How well do first-principles methods describe ThCr2Si2-type LaIr2Si2?

Lattice constant a. Calculations give 4.102 Å with PBEsol and 4.137 Å with PBE. Measurements give 4.094 Å (diffraction) and 4.111 Å (ThCr2Si2-type (low-temperature polymorph), 300 K, powder XRD).

Volume. Calculations give 17.75 Å³/atom with PET-OMat-S (machine-learned potential), 16.93 Å³/atom with LDA, 17.21 Å³/atom with SCAN, 17.87 Å³/atom with CHGNet 0.3.0 (machine-learned potential), 17.49 Å³/atom with r²SCAN+rVV10, 17.66 Å³/atom with r²SCAN, 17.79 Å³/atom with PBE, 17.24 Å³/atom with PBEsol, 17.95 Å³/atom with optB88-vdW, 17.77 Å³/atom with MACE-MPA-0 (machine-learned potential) and 17.25 Å³/atom with PET-OMAD-S (machine-learned potential). Measurements give 17.18 Å³/atom (diffraction).

Lattice constant c. Calculations give 10.25 Å with PBEsol and 10.38 Å with PBE. In the lab it is 10.3 Å (ThCr2Si2-type (low-temperature polymorph), 300 K, powder XRD) and 10.248 Å (diffraction).